Computed values

When PdSiC (F$\bar{4}$3m) is calculated with PBEsol, the mean density of states in a window of roughly ±0.2 eV centred on E$_{F}$ is 0.470 states/eV per atom and the mean Fermi speed is 5.142 10⁵ m/s. When InSn (P63/mmc) (+1% biaxial strain in the (11-20) plane) is calculated with LDA, the mean density of states in a window of roughly ±0.2 eV centred on E$_{F}$ is 0.549 states/eV per atom. We ran PBEsol on KNbO3 (Pm-3m) (+1% biaxial strain in the (001) plane) and found that its V/N is 12.8 A^3/atom. In the lab, unstrained KNbO3 (P4mm) shows a volume of 12.98 Å³/atom (diffraction). When silver diphosphide (P2$_{1}$/c) is calculated with HSE06@PBE, the calculated energy gap is 1.26 eV.